Within PBE+U, cubic Rh3Eu3Sb4 (I-43d) is found to have a magnetization M of 0.00 μ_B/atom.
Within r2SCAN, WTi3Si2Ge2 (Pm) is found to have a theoretical bandgap of 0.00 eV.
In the lab, unstrained HfO2 (Pbca) shows a volume of 11.04 Å³/atom (diffraction). orthorhombic-I hafnium(IV) oxide ((100) in-plane biaxial strain of +1.6%) was studied in PBEsol, where its volume per atom equals 11.5 Å^3/atom.
Within PBEsol, Al4P3As (Pm) is found to have a formation energy of -0.54 eV atom⁻¹.
A 2D sheet of diantimony tritelluride (Sb2Te3) was studied in r²SCAN+D3(BJ), where its mean 2D Young's modulus equals 63.92 N/m.
Within PBE+D3(BJ), hexagonal ReW2TaSe8 (P-6m2) is found to have an electronic density of states near the Fermi level (within about 0.4 eV) of 0.395 states/eV per atom and a spin polarisation in the vicinity of the Fermi level of 10.92 %.
In experiments on MgS (Fm-3m), the volume is 17.61 Å³/atom (diffraction). Within PET-OMAD-S (machine-learned potential), B1 magnesium monosulfide is found to have a volume per atom of 17.4 Å^3/atom.
cubic InSr (Pm-3m) was studied in MACE-MPA-0 (machine-learned potential) (remark: without LO-TO splitting), where its highest-frequency Γ mode without LO–TO splitting equals 105 cm⁻¹.